First-principles data

B1 Cu1 S1 Se1 (Cc), (010)-oriented surface, 14.4 Å film / DFT-LDA / ionization potential (IP) 5.39 eV
ordered LaGa0.5Al2.5 (Amm2), (010)-oriented surface, 6.6 Å film / N12 (remark: doubtful: it includes the strain energy of another functional's geometry) / surface energy per unit area 1.39 J m-2
Al1 As5 Ga3 In3 P2 (Cm) / HSE / V/N 24.4 Å3/atom
Al3NP2 (P3m1), neutral P vacancy (site 1 of 4), 48-atom cell / r²SCAN / average outward displacement of the defect's nearest neighbors 0.179 angstrom
Ba2ZnCdO2S2 (Cm) / SevenNet-0+D3(BJ) (machine-learned potential) / bulk modulus B 56 GPa
Al5 Ba5 P1 (P-6m2), neutral P vacancy (V_{P}), 44-atom cell, from the pure elements / r²SCAN / E_f 2.87 eV
As3 Ga2 In6 N5 (P3m1), neutral In vacancy (V_{In}) (site 3 of 6), 48-atom cell, from the pure elements / GGA-PBEsol / E_f 4.61 eV
ordered RbMg0.5Cd0.5F3 (P4/mmm), neutral Cd vacancy (V_{Cd}), 40-atom cell / GGA-PBEsol (remark: doubtful: the moment doesn't fit the electron count, so bands are partly filled on this k-mesh) / net spin magnetization integrated over the cell 1.334 μB / maximum atom-resolved spin moment 0.198 μB
Al2 Ba1 O8 Ti2 (P-3), (10-11)-oriented surface, 4.1 Å film / HSE / surface energy per unit area 0.80 J m-2
Be1 C1 N2, (100) thin film, about 9 Å thick (on the ordered crystal's own axes), with Ge for the outermost C / DFT-LDA / ionization potential (IP) 5.14 eV
NaTi5Se8 (C2/m), neutral Se vacancy (site 4 of 4), 28-atom cell, from the pure elements / r²SCAN-L (remark: doubtful: it includes the strain energy of another functional's geometry) / E_f 2.99 eV
orthorhombic NiGe (Pnma) / GGA-PBEsol / V/N 13.1 Å3/atom; vs experiment: volume 13.40 Å³/atom (diffraction)
Ta2Cr (I4/mmm), (001) surface, 14.5 Å film / r²SCAN+rVV10 / E_vac − EF 4.29 eV
ordered Sc0.5In0.25Al0.25N (R3m), N-site C (C_{N}) (next to 3 Al and 3 In), 1 in 16 / GGA-PBEsol (remark: doubtful: the cell isn't fully relaxed) / net spin magnetization integrated over the cell 0.651 μB / maximum atom-resolved spin moment 0.216 μB
Zr4GeSi (P4/mcc), (101) surface, 4.1 Å film / r²SCAN+SOC (remark: doubtful: it includes the strain energy of another functional's geometry) / surface energy per unit area 1.98 J m-2
CdGa4Sb4Se (Cm), As substituting for Se, 1 in 4 / HSE / computed widest gap in the density of states around EF 0.751 eV / computed ε(lowest unoccupied) − ε(highest occupied) 0.000 eV
Ag1 Al7 (Fm-3m) / GGA-PBEsol / N(E) within ~0.4 eV of EF 0.364 states/eV per atom
PtTe2 (P-3m1), Na substituting for Pt, 1 in 9 / r²SCAN (remark: doubtful: it relaxed to a cell whose proportions differ from the given one's by over 8%) / substitution energy E_sub 1.14 eV
L12 NbRh3, (311)-oriented surface, 7.0 Å film / GGA-PBEsol / surface energy per unit area 3.12 J m-2
Na4AgCl5 (R-3m), (11-20) surface, 5.9 Å film / HSE / computed smallest valence-to-conduction band gap at the same k-point 4.022 eV
Ge2 Mo1 Zr2 (P4/mbm), (100)-oriented surface, 6.8 Å film / GGA-PBEsol / surface energy per unit area 2.44 J m-2
Pt1 S1 Te1 (C2/m), neutral O in an interstitial position (O_{i}), 36-atom cell / r²SCAN+D3(BJ) / N(E) within ~0.4 eV of EF 0.212 states/eV per atom
C4A3 (I-43m) / vdW-DF-cx / computed widest gap in the density of states around EF 4.096 eV / computed ε(lowest unoccupied) − ε(highest occupied) 4.096 eV
Al6 Cr3 Fe2 (Immm) / mBEEF (remark: doubtful: it includes the strain energy of another functional's geometry) / ΔE_mix vs. Immm Fe5Al6 and Immm Cr5Al6 2.064 meV/atom